r2SCAN+SOC predicts that orthorhombic BaCuInSn2 intermetallic (space group Imm2) has an electronic DOS in a window of about ±0.2 eV centered on the Fermi energy of 0.278 states/eV per atom.

In the lab, unstrained IrNb (P4/mmm) shows a volume of 15.66 Å³/atom (diffraction). GGA-PBEsol gives CuAu-type IrNb (uniaxial [100] strain of -1%) a mean atomic volume of 15.5 Å³ per atom.

SevenNet-l3i5 (machine-learned potential) predicts that Cs3RbAg2P2 (space group Pm) has a formation energy of -0.32 eV per atom.

As measured, CdTe (F-43m) has a thermal conductivity of 0.06 W/(cm K) (zincblende). PET-MAD-S 1.6 (machine-learned potential) gives CdTe (cadmium telluride) an isotropic average of the lattice thermal conductivity tensor at 300 K of 5.810 W/(m K) and an average κ_L at 300 K (isotopically pure) of 5.933 W/(m K).

PET-MAD-S 1.6 (machine-learned potential) predicts that orthorhombic Au2K2SeS (space group Pmc2_1) has a mean atomic volume of 32.2 Å³ per atom.

rSCAN gives tetragonal MgAs2 (magnesium arsenide) (space group I4_122) (applied [110]–[001] shear of +3.6%) a strain energy per atom of 2.614 meV/atom and a τ_shear of 0.958 GPa.

PET-OMat-S (machine-learned potential) predicts that tetragonal Au2AgGa intermetallic (space group P4/mmm) has a lowest optical phonon frequency at Γ (imaginary shown as negative) of 49.17 cm⁻¹.

r²SCAN predicts that TaMoRu3Rh3 (space group P-6m2) has a basal-plane resistivity due to electron-phonon scattering at 300 K of 17.20 μΩ·cm, a phonon contribution to the c-axis resistivity at 300 K of 21.61 μΩ·cm, an e-ph coupling constant of 0.400 and a 300 K electron mean free path of 6.967 nm.

GGA-PBEsol predicts that orthorhombic Ta2AuZn intermetallic (space group Cmm2) has a Poisson's ratio (Hill) of 0.378, a v_L (polycrystal) of 3.907 km s⁻¹, a polycrystalline shear wave velocity of 1.732 km s⁻¹ and a Debye temperature Θ_D from the average sound velocity of 228.8 K.

r²SCAN gives cubic CrMo intermetallic (space group Fd-3m) (at the lattice parameters of VMo) a maximum site-projected spin moment of 0.000 Bohr magnetons.

When Mg2BN2Cl (Pbca) is measured, the volume is 14.26 Å³/atom (diffraction). SCAN+rVV10 predicts that monoclinic Mg2BN2Cl (space group C2/c) has a mean atomic volume of 14.6 Å³ per atom.

RPA@r2SCAN predicts that tetragonal Ta2SrBaN2O4 (space group I4mm) has a formation energy of -2.57 eV per atom.